{"formula": "matlockite-type PbFBr", "case": "two-dimensional crystal, 1L", "xc": "vdW-DF", "calculated smallest direct gap [eV]": 3.212}
{"formula": "rhombohedral sodium bismuth fluoride", "sg": "R-3m", "case": "cadmium at the bismuth position, on 1 of 4 sublattice sites", "xc": "BLYP", "remark": "doubtful: it includes the strain energy of another functional's geometry", "substitution energy [eV]": 2.7}
{"formula": "tetragonal thallium indium diselenide", "sg": "I4/mcm", "case": "(101) face, 5.1 Å thin film", "xc": "DFT (PBEsol)", "electron affinity [eV]": 3.6}
{"formula": "rhombohedral BiSb7Te12", "sg": "R3m", "xc": "HSE06 hybrid DFT", "remark": "doubtful: it includes the strain energy of another functional's geometry", "energy of mixing from Bi2Te3 and Sb2Te3 in the R-3m structure [meV/atom]": 0.394}
{"formula": "monoclinic SnSiGe4N8", "sg": "Pm", "xc": "DFT (PBEsol)", "mean distance from Sn to its 4 nearest neighbours [Å]": 1.990, "mean distance from Si to its 4 nearest neighbours [Å]": 1.788}
{"formula": "tetragonal MoSiC2", "sg": "P-4m2", "case": "neutral silicon-on-carbon antisite, 32-atom host supercell", "xc": "DFT (PBEsol)", "density of states within about 0.4 eV of the Fermi level [states/eV per atom]": 0.460}
{"formula": "MgZnO2", "sg": "Pmn21", "case": "(100) surface, 6.5 Å film", "xc": "PW91", "ionization potential [eV]": 5.7}
{"formula": "Tl2CdSnTe4", "sg": "I-42m", "xc": "SevenNet-0 (machine-learned potential)", "volume [Å³ per atom]": 35, "expt.": "volume = 32.02 Å³/atom (175 K, diffraction)"}
{"formula": "monoclinic WMoS2Se2", "sg": "Cm", "xc": "PBE+D3(BJ)", "remark": "doubtful", "mean electron mass [electron masses]": 0.67}
{"formula": "diamond cubic silicon", "sg": "Fd-3m", "case": "(311) face, 9.8 Å thick hydrogen-passivated film", "xc": "DFT (PBE)", "ionization potential [eV]": 5.0}
{"formula": "monoclinic Be2Al3GaO8", "sg": "Pm", "xc": "DFT (PBE)", "hole mass (harmonic mean over directions) [m_e]": 2.530, "shear modulus (Hill average) [GPa]": 61.49, "Young's modulus (Hill average) [GPa]": 162.8, "highest zone-centre vibration of the computed cell [cm⁻¹]": 870.7, "energy of mixing from BeGa2O4 and BeAl2O4 in the P21/m structure [meV/atom]": 6.118, "Poisson's ratio (Hill average)": 0.323}
{"formula": "NiAs-type manganese telluride", "case": "(10-10) face, 7.3 Å thin film", "xc": "DFT-LDA", "remark": "not the ground state", "density of states within about 0.2 eV of the Fermi level [states/eV per atom]": 0.712, "spin polarisation near the Fermi level [%]": -5.00, "largest spin moment on one atom [μB]": 4.022}